Computed values

According to GW (G0W0@PBE), hexagonal chromium disilicide (+2% [0001] uniaxial strain) has a calculated band gap Eg of 0.51 eV. When unstrained CrSi2 (P6222) is measured, the band gap is 0.3 eV (approximate value).
At the DFT (PBEsol) level, barium manganate(V) (Ba3Mn2O8) (space group R-3m) shows a V/N of 15.1 A^3/atom. As measured, it has a volume of 15.53 Å³/atom (295 K, diffraction).
According to PBE+U, BiMnO3 (space group Pnma) has a formation energy of -1.81 eV per atom.
According to r2SCAN meta-GGA, InAl2As2Sb (space group Imm2) (-3% uniaxial strain along [001], other dimensions held) has a hole effective mass (harmonic mean over directions) of 0.196 mₑ, an E(ε) − E(0) of 6.955 meV/atom and a uniaxial tensile stress (negative in compression) of -2.801 GPa.
According to DFT (PBEsol), Sc2InGaO6 (space group Cm) (+2.4% biaxial strain in the (001) plane, other dimensions held) has a nearest-neighbor distance averaged over all atoms of 2.010 Å, a shortest Ga–neighbor distance in the first coordination shell of 1.890 Å and a maximum first-shell bond length around gallium of 2.498 Å.
According to MACE-MPA-0 (machine-learned potential), iron palladium (FePd) (space group Pm-3m) (remark: not the ground state) has an elastic constant C11 of 97.24 GPa, an elastic constant C12 of 172.5 GPa and an elastic constant C44 of 92.27 GPa.
According to rev-vdW-DF2, water (H2O) (space group I41/amd) has a calculated band gap Eg of 5.35 eV. In experiments on H2O (ice, P63/mmc), the optical gap is 7.4 eV (ultraviolet absorption edge).
At the DFT (PBEsol) level, Ni2Ge (space group P63/mmc) shows a mass density of 9.200 g/cm3, a nearest-neighbor distance averaged over all atoms of 2.365 Å, a unit-cell parameter a of 3.974 Å, a c-axis length of 5.015 Å and an avg. NN distance at the Ge site (11 neighbors) of 2.508 Å. In the lab, it shows a = 3.95, c = 5.04 Å (NiAs type).
According to DFT (PBE), GaAlO3 (space group R3c) has a calculated Eg (direct) of 3.708 eV. Experimentally, GaAlO3 (alloy, R-3c) has a band gap of 6.45 eV (film, XPS energy-loss onset).
According to PET-OMAD-S (machine-learned potential), In2Al2NSb3 (space group R3m) (remark: without LO-TO splitting) has a top zone-centre optical mode of 701 cm^-1.
According to DFT (PBEsol), gallium orthophosphate (GaPO4) (space group I-4) has a V/N of 15.1 A^3/atom. Experimentally, GaPO4 (P3121) has a volume of 12.74 Å³/atom (293 K, diffraction).
According to EAM (force field), TiPt2Pd (space group P4mm) has an isotropic shear modulus μ (Hill approximation) of 44.55 GPa, an E_Hill of 123.9 GPa, an elastic constant C11 of 275.1 GPa, an elastic constant C12 of 137.1 GPa, an elastic constant C13 of 167.5 GPa and an elastic constant C33 of 208.0 GPa.